Calculated properties

MgPb3SnS5 in R3m, (11-20) surface, 6.1 Å film by PBEsol → electron affinity 3.93 eV
TiCo2Al3 in P4/mmm, neutral Ti-on-Al antisite (8-fold site), 24-atom cell by r2SCAN → density of states within about 0.4 eV of the Fermi level 0.567 states/eV per atom
Ta7NbN4 in P3m1, neutral Ta vacancy (site 1 of 7), 48-atom cell by PBEsol → density of states within about 0.4 eV of the Fermi level 0.409 states/eV per atom
Mn2Fe2Co3 in I4/mmm by PBEsol → net moment 1.71 μB/atom
CaZnHf2N4 in Cmcm, Lu substituting for Ca, 1 in 4 by HSE06 (remark: doubtful: it includes the strain energy of another functional's geometry) → substitution energy -0.51 eV
AlGa2Sc2N5 in R3m, rhombohedral, Zr substituting for Sc (Zr(Sc)) (site 2 of 2), sublattice concentration 1/8 by r2SCAN → lattice constant a 3.059 Å, lattice constant c 37.06 Å, mean distance from the doped site to its 6 nearest neighbours 2.208 Å, change in volume per atom 0.561 %
NbHf2Te2 in I4/mmm, tetragonal, neutral Hf-on-Te antisite defect (Hf(Te)), 25-atom host supercell by rev-vdW-DF2 → density of states within about 0.4 eV of the Fermi level 0.588 states/eV per atom
IrSc6Sb2 in P31m, trigonal, neutral Sb-on-Sc antisite defect (Sb(Sc)) (11-fold site), pure-element reservoirs, 27-atom supercell by r2SCAN+SOC (remark: doubtful: it includes the strain energy of another functional's geometry) → defect formation energy 0.72 eV
Ta2RuSi2 in C2/m, Ag substituting for Ru, 1 in 6 by PET-OMat-S+D3(BJ) (machine-learned potential) → substitution energy 2.66 eV
AgKF5, (100) slab, ca. 13 Å thick, in the ordered crystal's own setting by HISS → work function 9.81 eV
AlIn3Sb4 (100) surface in C2/m, monoclinic, 21.0 Å thick film by r2SCAN → surface energy 0.47 J/m2
GaAlPt6 in I-42m, tetragonal by MACE-MPA-0 (machine-learned potential) → volume 15.2 Å³/atom
HfCoAl in P31m, neutral Hf-on-Co antisite (9-fold site), 27-atom cell, from the pure elements by vdW-DF-cx (remark: doubtful: it includes the strain energy of another functional's geometry) → defect formation energy 2.99 eV
InNiRhZr in F-43m, cubic, neutral vacant Zr site (Va(Zr)), 32-atom host supercell by r2SCAN → density of states within about 0.4 eV of the Fermi level 0.743 states/eV per atom
SnGe3O8 in C2/m, monoclinic, neutral O self-interstitial (O(i)), pure-element reservoirs, 36-atom supercell by PBEsol → defect formation energy 2.93 eV
SnInYBr6 (11-20) surface in P312, trigonal, 7.4 Å thick film by HSE06 → theoretical band gap 3.78 eV
MoSi2-type AlCr2, Na substituting for Cr (Na(Cr)), sublattice concentration 1/18 by SCAN+rVV10 (remark: doubtful: it includes the strain energy of another functional's geometry) → substitution energy 3.84 eV
Ag8Pd (110) surface in I4/mmm, tetragonal, 12.1 Å thick film by LDA → density of states within about 0.2 eV of the Fermi level 0.238 states/eV per atom
Nb11Hf (010) surface in Cmmm, orthorhombic, 13.9 Å thick film by PET-MAD-S 1.6 (machine-learned potential) → surface energy 2.19 J/m2
AlInP2 in Pm, monoclinic, Cd substituting for In (Cd(In)) (site 3 of 3), sublattice concentration 1/6 by HSE06 → theoretical widest gap near the Fermi level 1.946 eV, theoretical gap between filled and empty levels 0.000 eV; vs experiment: In0.5Al0.5P (zincblende random alloy, F-43m): smallest direct gap = 2.6 eV (film, low-temperature optical absorption)
CsYbS2 in R-3m, (11-20) surface, 4.0 Å film by HSE06 → surface energy 0.33 J/m2
HgIn2PbBr4 in C2/m by LDA (remark: doubtful: it relaxed to a cell whose proportions differ from the given one's by over 8%) → shear modulus (Hill average) 9.94 GPa, Young's modulus (Hill average) 26.88 GPa, highest zone-centre vibration of the computed cell 138.2 cm⁻¹, Poisson's ratio (Hill average) 0.352, longitudinal speed of sound in a polycrystal 2.510 km/s, transverse speed of sound in a polycrystal 1.200 km/s
Al3GaInSb5 (11-20) surface in R3m, rhombohedral, 8.8 Å thick film by SCAN+rVV10 → electron affinity 4.07 eV
CdZn3Se4 in Amm2, orthorhombic by r2SCAN (remark: doubtful: the k-mesh, or the interpolation on it, may be too coarse) → reflectance at 589 nm 21.52 %, refractive index at 589 nm 2.708, extinction coefficient at 589 nm 0.231
Al3NiCa3Si2 (10-10) surface in P-62m, hexagonal, 11.8 Å thick film by r2SCAN+rVV10 → work function 3.07 eV
PdSO4 in C2/c, H substituting for O (site 2 of 2), 1 in 32 by DD-RSH-CAM (remark: doubtful) → theoretical widest gap near the Fermi level 4.291 eV
Al5CoIr4 (110) surface in P4/mmm, tetragonal, 8.4 Å thick film by PBEsol → mean distance to the nearest neighbour 2.507 Å, distance between the film's outermost nuclei 6.594 Å, shortest distance between two atoms 2.377 Å
BiAlCa2O6 (010) surface in P2_1/c, monoclinic, 11.1 Å thick film by HSEsol → ionization energy 6.90 eV
Ni3Rh (111) surface in Pm-3m, cubic, 6.2 Å thick film by r2SCAN+rVV10 (remark: doubtful) → orbital moment of the most magnetic element 0.073 μB
MoAlZrN3 in I4mm, tetragonal by LDA → density of states within about 0.2 eV of the Fermi level 0.438 states/eV per atom
MgHgS2 in I-42d, As substituting for S, 1 in 16 by r2SCAN → substitution energy 2.49 eV
CuAuAgIn2Sn in Pmm2 by r2SCAN+SOC (remark: doubtful: it includes the strain energy of another functional's geometry) → energy of mixing from Au2AgIn2Sn and Cu2AgIn2Sn in the P-4m2 structure 3.412 meV/atom